Crystal & Space group & System & measured & Functional & Remark & Result \\
\hline
tetragonal NiCo$_2$Pd & P4mm, no. 99 & - & - & r²SCAN & - & density of states within about 0.2 eV of the Fermi level 0.827 states/eV per atom; mean Fermi velocity 3.727 10⁵ m/s; spin polarisation near the Fermi level -64.79 %; shear modulus (Hill average) 91.24 GPa; Young's modulus (Hill average) 238.7 GPa; elastic constant C11 354.9 GPa \\
cubic MgZn$_3$O$_4$ & P$\bar{4}$3m, no. 215 & at 4 GPa & MgZn3O4 (alloy, P63mc): band gap 3.83 eV (film, optical absorption) & GGA-PBEsol & - & computed smallest direct gap 1.306 eV \\
monoclinic Cs$_4$Pt$_2$S$_2$TeSe & Cm, no. 8 & at 2 GPa & - & HSE & - & computed smallest direct gap 2.346 eV \\
trigonal Ga$_2$AlN$_2$P & P3m1, no. 156 & - & - & MACE-MPA-0 (machine-learned potential) & - & elastic constant C44 51.53 GPa; Poisson's ratio (Hill average) 0.286; Vickers hardness (empirical estimate) 8.340 GPa; longitudinal speed of sound in a polycrystal 6.430 km/s; transverse speed of sound in a polycrystal 3.520 km/s; elastic Debye temperature 484.9 K \\
trigonal InGa$_5$Bi$_6$ & P3m1, no. 156 & - & - & PBEsol+D3(BJ) & - & computed band gap 0.00 eV \\
orthorhombic Rb$_2$PtO$_2$ & Immm, no. 71 & - & - & GGA-PBEsol & without LO-TO splitting & top optical phonon 530 cm⁻¹ \\
tetragonal Co$_2$PtNi & I4/mmm, no. 139 & under biaxial strain of -1% in the (100) plane & - & rMS-RPBEl & - & net moment 1.21 μB per atom \\
monoclinic La$_2$Y$_2$PSbBi$_2$ & P2/m, no. 10 & under biaxial strain of +2.4% in the (100) plane & - & optB88-vdW & - & density of states within about 0.2 eV of the Fermi level 0.155 states/eV per atom \\
monoclinic CsRbLiSb & P2$_1$/m, no. 11 & - & - & GGA-PBEsol & - & elastic Debye temperature 129.3 K \\
rhombohedral YTa$_3$Al$_8$ & R3m, no. 160 & same cell size and shape as YZr$_3$Al$_8$ & - & GGA-PBEsol & - & resistivity from phonons at 300 K (in the basal plane) 108.9 μΩ cm; resistivity from phonons at 300 K (along c) 117.9 μΩ cm; electron-phonon coupling constant λ 1.141; electrons' mean free path at 300 K 2.758 nm \\
trigonal NiPtSn$_2$ & P$\bar{3}$m1, no. 164 & - & - & DFT-LDA & - & volume 18.0 Å³ per atom \\
monoclinic Ba$_3$Hf$_3$Sb$_5$P & Cm, no. 8 & - & - & r²SCAN & - & density 7.085 g/cm³; mean distance to the nearest neighbour 2.961 Å; lattice constant a 7.461 Å; lattice constant b 12.90 Å; lattice constant c 8.119 Å; β of the conventional cell 107.8 ° \\
Cs2RbAlF6 & Fm-3m & - & - & r²SCAN & - & lowest optical phonon at the zone centre (negative if imaginary) 63.37 cm⁻¹; mean electronic relative permittivity 2.180; long-wavelength refractive index (mean over directions) 1.476; birefringence (extraordinary less ordinary index) 0.000 \\
CaBiS2Br & C2/m & +3% biaxial strain in the (010) plane & - & GGA-PBEsol & without LO-TO splitting & top optical phonon 290 cm⁻¹ \\
orthorhombic Sr$_2$HfO$_4$ & Pbam, no. 55 & - & - & HSE & - & computed band gap 5.00 eV \\
PdTe2 & P-3m1 & - & - & rVV10 & - & density of states within about 0.2 eV of the Fermi level 0.521 states/eV per atom; mean Fermi velocity 6.178 10⁵ m/s \\